Simulation summary

[HSE06] CsO₈P₂Ta (P2₁/m, monoclinic): theoretical E_g = 4.63 eV
[PBEsol] Na₅O₁₂P₃Si (R3̄, rhombohedral): theoretical E_g = 4.89 eV
[DD-RSH-CAM with spin-orbit coupling] γ-GaSe: theoretical E_g = 2.18 eV; vs observed: band gap 2.0 eV
[r2SCAN] SrHgAs2O7 (P-1): theoretical E_g = 2.11 eV